TlIn₄I₂Br₃ (space group Imm2); DD-r2SCANH; computed band gap 1.66 eV
Ca6PtO8 (space group Fm-3m); RS-DDH; computed band gap 4.53 eV
scandium antimonide (ScSb) (space group P6₃/mmc), at 0.5 GPa; N12; computed band gap 0.00 eV
dinickel germanide (Ni₂Ge) (space group P6₃/mmc); HSE; computed band gap 0.00 eV
Y2AgCu (space group P4/mmm); HSE; computed band gap 0.00 eV
C40 CrSi2 (space group P6222); evGW@r2SCAN; computed band gap 0.56 eV; vs experiment: band gap = 0.3 eV (approximate value)
Cs6AgAuO2 (space group P-6m2); r2SCAN50; computed band gap 4.29 eV
In2AlGaSe6 (space group P1), at 6 GPa; r2SCAN+D3(BJ)-ATM; computed band gap 1.55 eV
Pb₂MgSn₂S₅ (space group R3̄m); r2SCAN+SOC; computed band gap 0.00 eV
AlBP₂ (space group P4̄m2), -1% uniaxial strain along [110]; HSE; computed band gap 1.30 eV
WCrB2 (space group Amm2); HISS; computed band gap 0.00 eV
In₂AlGaAs₂Sb₂ (space group Pm); Hartree-Fock; computed band gap 5.83 eV
Te2Se (space group R3m), -3% biaxial strain in the (0001) plane, other dimensions held; HSE06+D3(BJ); computed band gap 0.67 eV
Mg₂SiGeAs₄ (space group I4̄); GW (G0W0 from HSE06); computed band gap 2.01 eV
rock-salt CdS (space group Fm-3m), +2% biaxial strain in the (001) plane; AM05; computed band gap 0.00 eV; vs experiment: unstrained CdS (wurtzite, P63mc): band gap = 2.42 eV (at Γ)
zinc silicon nitride (ZnSiN₂) (space group P3m1), +1.5% uniaxial strain along [11-20]; HSE; computed band gap 1.98 eV
InAl₃P₃Sb (space group R3m); HSE; computed band gap 1.10 eV
α-Sr₂VO₄ (space group I4/mmm), +2.4% biaxial strain in the (100) plane, other dimensions held; r2SCAN+D3(BJ)-ATM; computed band gap 0.00 eV; vs experiment: Sr2VO4 (I4/mmm): band gap = 0.2 eV (film, optical conductivity)
ScLa (space group P3̄m1); r2SCAN-L; computed band gap 0.00 eV
Ti₃Sn (space group Pm3̄m); vdW-DF3-opt1; computed band gap 0.00 eV
MoAs2 (space group C2/m), started as C2/m; HSE; computed band gap 0.00 eV; vs experiment: band gap = 0 eV (a metal, no gap)
W3MoAl2C2 (space group P3m1); HSE; computed band gap 0.00 eV
YCo₂Ge₂ (space group Fmmm); LAK; computed band gap 0.00 eV
BaBiPO₆ (space group P312); r2SCAN+D3(BJ)-ATM; computed band gap 1.99 eV